PbSb2Te4, two-dimensional crystal
functional: HSEsol
theoretical bandgap energy: 1.09 eV

Hf3Zr3C2N2 (R32), 1 + 1 superlattice
functional: PBEsol
density of states within about 0.4 eV of the Fermi energy: 0.578 states/eV per atom

TaNbVC2 (R3m, #160)
functional: MS2
density of states within about 0.4 eV of the Fermi energy: 0.398 states/eV per atom

NiPtAg2Cu4 (P4/mmm, #123), 2/2 superlattice
functional: r²SCAN
density of states within about 0.4 eV of the Fermi energy: 0.382 states/eV per atom

CsSnIClBr (Pmm2), 2 + 2 superlattice
functional: r²SCAN
me*: 0.22 m₀

PdPt (P4/mmm), 3 + 3 superlattice
functional: PBEsol
intraband plasma frequency ωp (isotropic average): 6.918 eV
in-plane Drude plasma frequency: 7.222 eV
free-carrier plasma energy in the c direction: 6.266 eV
orientationally averaged ρλ figure of merit: 4.575 10⁻¹⁶ Ω m²
in-plane ρλ product: 4.102 10⁻¹⁶ Ω m²
c-axis resistivity–mean free path product: 5.945 10⁻¹⁶ Ω m²

Pt (platinum)
functional: PBE
intraband plasma frequency ωp (isotropic average): 8.478 eV
orientationally averaged ρλ figure of merit: 3.605 10⁻¹⁶ Ω m²
experiment: plasma energy 5.15 eV (Drude fit by eye to infrared optical constants)

CsCl-type CsI (Pm-3m)
functional: PBEsol
ΔEf: -1.72 eV/atom
experiment: formation enthalpy -83.9 kcal/mol (298 K)